GeSi<sub>8</sub>C<sub>9</sub> (P6<sub>3</sub>cm, hexagonal) / DD-r²SCANH with spin-orbit coupling / calculated bandgap: 3.27 eV
Sr<sub>3</sub>Y<sub>4</sub>O<sub>9</sub> (strontium yttrium oxide) (C2/m, monoclinic) / hybrid DFT (HSE06) / calculated bandgap: 4.77 eV
Ni<sub>8</sub>Al<sub>2</sub>Si (nickel aluminum silicide) (Cmmm, orthorhombic) / DFT (r2SCAN) / atomic volume: 10.8 Å3/atom
CoZn intermetallic (I4<sub>1</sub>/amd, tetragonal) / DFT (r2SCAN) / density: 8.51 g/cm^3 / signed distance to the hull of all other phases (positive above): 107 meV atom⁻¹ / E<sub>coh</sub> per atom: 3.05 eV/atom / Fermi-level density of states: 0.77 per eV per atom
3R-InSe / DFT (r2SCAN) / G: 12 GPa / Young's modulus: 29 GPa
Cu<sub>2</sub>GeO<sub>3</sub> (Pma2, orthorhombic) / DFT (r2SCAN) / atomic volume: 14.8 Å3/atom
GeC<sub>11</sub>F<sub>24</sub> (Pc, monoclinic), spin polarisation off / rev-vdW-DF2 / ΔH<sub>f</sub>: -1.22 eV/atom
Ti<sub>3</sub>O (titanium oxide) (P6<sub>3</sub>/mmc, hexagonal) / DFT (r2SCAN) / atomic volume: 13.4 Å3/atom [measured: Ti3O (P-31c): volume = 13.72 Å³/atom (diffraction)]
TiNi<sub>5</sub>Te<sub>2</sub> (titanium nickel telluride) (I4/mmm, tetragonal), (001) slab, spin polarisation off / DFT (r2SCAN) / vacuum work function: 4.20 eV
CuN<sub>2</sub>AsF<sub>6</sub> (P2<sub>1</sub>2<sub>1</sub>2<sub>1</sub>, orthorhombic) / DFT (r2SCAN) / density: 3.12 g/cm^3 / signed distance to the hull of all other phases (positive above): 37 meV atom⁻¹ / E<sub>coh</sub> per atom: 3.81 eV/atom
DyCo₂Ga (Pmma, orthorhombic) / DFT (r2SCAN) (remark: 4f levels left out) / calculated bandgap: 0.00 eV
Sn<sub>2</sub>Ga<sub>4</sub>Cu<sub>3</sub>Ni<sub>8</sub>Ge<sub>2</sub> (R-3m, rhombohedral) / DFT (r2SCAN) / ΔH<sub>f</sub>: -0.23 eV/atom